When Be1 Mg1 P4 Si2 (I-4, No. 82) is calculated with r2SCAN (remark: without LO-TO splitting), the highest zone-center phonon is 519 cm⁻¹. When Mg2Pd2Al intermetallic (Immm, No. 71) (+1.5% axial strain in the [001] direction) is calculated with PET-OMAD-S (machine-learned potential) (remark: without LO-TO splitting), the highest zone-center phonon is 378 cm⁻¹. When WC-type zirconium monotelluride (-1.5% axial strain in the [11-20] direction) is calculated with CHGNet 0.3.0 (machine-learned potential) (remark: doubtful: it relaxed to a cell whose proportions differ from the given one's by over 8%; without LO-TO splitting), the highest zone-center phonon is 153 cm⁻¹. When ordered AlP0.25As0.75 (R3m, No. 160) ((0001) in-plane biaxial strain of +1%) is calculated with PBEsol (remark: without LO-TO splitting), the highest zone-center phonon is 428 cm⁻¹. We ran r2SCAN on Al2 As1 Ga2 P3 (P3m1, No. 156) (with the lattice vectors of Ga2Al2P3Sb) (remark: without LO-TO splitting) and found that its highest zone-center phonon is 420 cm⁻¹. When titanium platinum selenide (Ti3PtSe8) (P-3m1, No. 164) (with the lattice vectors of Hf3PtSe8) is calculated with r²SCAN+D3(BJ) (remark: without LO-TO splitting), the highest zone-center phonon is 273 cm⁻¹. We ran SG4 on K6O2S (P-31m) (at 6 GPa) (remark: without LO-TO splitting) and found that its highest zone-center phonon is 350 cm⁻¹. We ran r2SCAN on SrScZn2Ga2 intermetallic (P-3m1, No. 164) (remark: without LO-TO splitting) and found that its highest zone-center phonon is 226 cm⁻¹. When scandium gallium aluminum nitride (ScGa2AlN4) (Cmmm, No. 65) ((010) in-plane biaxial strain of +2%) is calculated with PET-MAD-S 1.6 (machine-learned potential) (remark: without LO-TO splitting), the highest zone-center phonon is 713 cm⁻¹. When gallium silicide (Ga6Si5) (R-3c, No. 167) (with the lattice vectors of Al6Si5) is calculated with PBEsol (remark: without LO-TO splitting), the highest zone-center phonon is 398 cm⁻¹. We ran PBEsol on rubidium indium telluride (RbInTe2) (I4/mcm, No. 140) (remark: without LO-TO splitting) and found that its highest zone-center phonon is 183 cm⁻¹. We ran CHGNet 0.3.0 (machine-learned potential) on NbPt3 intermetallic (Pm-3m, No. 221) ((001) in-plane biaxial strain of +1%) (remark: without LO-TO splitting) and found that its highest zone-center phonon is 102 cm⁻¹. We ran PBEsol on C2 Mg1 Sb1 V4 (P-6m2, No. 187) (remark: without LO-TO splitting) and found that its highest zone-center phonon is 696 cm⁻¹. We ran WC on LiRhIn2 (Fm-3m) (remark: without LO-TO splitting) and found that its highest zone-center phonon is 342 cm⁻¹. When oxygen difluoride (I41/amd, No. 141) is calculated with HSE06+D3(BJ) (remark: without LO-TO splitting), the highest zone-center phonon is 1069 cm⁻¹. When As1 Ge1 Ru2 Sr1 (I4mm, No. 107) ((001) in-plane biaxial strain of +1%) is calculated with PBEsol (remark: without LO-TO splitting), the highest zone-center phonon is 276 cm⁻¹. When Ba4 Bi1 I1 Te2 (I4/mmm, No. 139) is calculated with PET-OMAD-S (machine-learned potential) (remark: without LO-TO splitting), the highest zone-center phonon is 100 cm⁻¹. We ran PET-OMAD-S (machine-learned potential) on As5 Ga6 In1 Sb2 (Imm2, No. 44) (remark: without LO-TO splitting) and found that its highest zone-center phonon is 255 cm⁻¹. We ran HSE06 on antifluorite Li2Te (Fm-3m) (-1.5% biaxial strain in the (001) plane) (remark: without LO-TO splitting) and found that its highest zone-center phonon is 315 cm⁻¹. When B1 Cu2 In1 Se4 (I-4, No. 82) is calculated with SevenNet-l3i5+D3(BJ) (machine-learned potential) (remark: without LO-TO splitting), the highest zone-center phonon is 555 cm⁻¹. When lanthanum yttrium oxide (La3YO) (Pm-3m, No. 221) is calculated with MACE-MPA-0 (machine-learned potential) (remark: without LO-TO splitting), the highest zone-center phonon is 263 cm⁻¹. We ran PBEsol on MoPt3Al2 intermetallic (P4/mmm, No. 123) (remark: without LO-TO splitting) and found that its highest zone-center phonon is 354 cm⁻¹. When strontium lead selenide (Sr3PbSe4) (Pmmm, No. 47) is calculated with PET-OMat-S (machine-learned potential) (remark: without LO-TO splitting), the highest zone-center phonon is 149 cm⁻¹. We ran PET-OMAD-S (machine-learned potential) on ordered Mg0.5Zn0.5I (P63/mmc, No. 194) (remark: without LO-TO splitting) and found that its highest zone-center phonon is 283 cm⁻¹. When In4SbPBi2 (I-4) is calculated with PBEsol (remark: without LO-TO splitting), the highest zone-center phonon is 289 cm⁻¹. When ordered Mg0.5Zn0.5Se (R-3m, No. 166) ((0001) in-plane biaxial strain of +1%) is calculated with PBEsol (remark: without LO-TO splitting), the highest zone-center phonon is 264 cm⁻¹. When tin(IV) sulfide (Fd-3m, No. 227) is calculated with PBEsol (remark: without LO-TO splitting), the highest zone-center phonon is 315 cm⁻¹. Experimentally, SnS2 (P-3m1) has a highest zone-centre phonon of 339 cm⁻¹ (single crystal, room-temperature far-infrared reflectivity). We ran PET-OMat-S (machine-learned potential) on TiMnGa (I4mm) (remark: without LO-TO splitting) and found that its highest zone-center phonon is 317 cm⁻¹. We ran MACE-MPA-0+D3(BJ) (machine-learned potential) on C2 Mg1 N2 S2 (P21/c, No. 14) (remark: without LO-TO splitting) and found that its highest zone-center phonon is 2143 cm⁻¹. When F2 Nb1 O8 Ta1 Zr2 (P2, No. 3) ((001) in-plane biaxial strain of +2.25%) is calculated with HSE06 (remark: without LO-TO splitting), the highest zone-center phonon is 922 cm⁻¹. We ran r2SCAN on copper mercury aluminum sulfide (CuHg2AlS4) (I-4, No. 82) (remark: without LO-TO splitting) and found that its highest zone-center phonon is 432 cm⁻¹. We ran r2SCAN on manganese(II) hexafluorotitanate (R-3, No. 148) (remark: without LO-TO splitting) and found that its highest zone-center phonon is 611 cm⁻¹.